c-boron nitride, (110)-plane biaxial strain: +2% / PBE+D3 / theoretical band gap 4.28 eV; vs observed: unstrained BN (zincblende, F-43m): band gap 6.4 eV (300 K, indirect)
LaMg₂Ge₂ (space group P-3m1, no. 164) / DFT (r2SCAN) / theoretical band gap 0.00 eV
CdZnSe₂ (space group P-4m2, no. 115) / PBE0@PBE / theoretical band gap 2.37 eV; vs observed: CdZnSe2 (alloy, F-43m): band gap 2.1 eV (experimental value quoted from Adachi's 2009 compilation)
AuAg₂Ga (space group P-6m2, no. 187) / DFT (PBEsol) / theoretical band gap 0.00 eV
zinc-blende ZnS (space group F-43m, no. 216), 4.5 GPa / GW (G0W0 from PBE) / theoretical band gap 3.61 eV; vs observed: ZnS (sphalerite, F-43m) at ambient pressure: band gap 3.6 eV
periclase (magnesium oxide), shear strain of +1.5% between the [001] and [110] directions / PBE+D3(BJ) / theoretical band gap 4.67 eV; vs observed: unstrained MgO (Fm-3m): band gap 7.8 eV
CuPt-ordered InGaP₂ (space group R3m, no. 160) / DFT (r2SCAN) / theoretical band gap 1.12 eV; vs observed: band gap 1.85 eV (CuPt-ordered, 298 K, ordered alloy, smallest gap observed)
2H-LiNbS2 (space group P63/mmc) / hybrid DFT (HSE06) / theoretical band gap 1.15 eV
TiSiC₂ (space group P-4m2, no. 115) / revPBE / theoretical band gap 0.32 eV
Ca₂ZnN₂ (space group I4/mmm, no. 139), (001)-plane biaxial strain: +0.8% / HSE06@PBE / theoretical band gap 1.87 eV; vs observed: unstrained Ca2ZnN2 (crystalline Ca2ZnN2, I4/mmm): band gap 1.6 eV (powder)
Cd₂SSe (space group P-4m2, no. 115), (001)-plane biaxial strain: -1.6% / DFT (PBE) / theoretical band gap 0.68 eV
Sr₂ZnN₂ (space group I4/mmm, no. 139) / HSE06@PBE / theoretical band gap 1.75 eV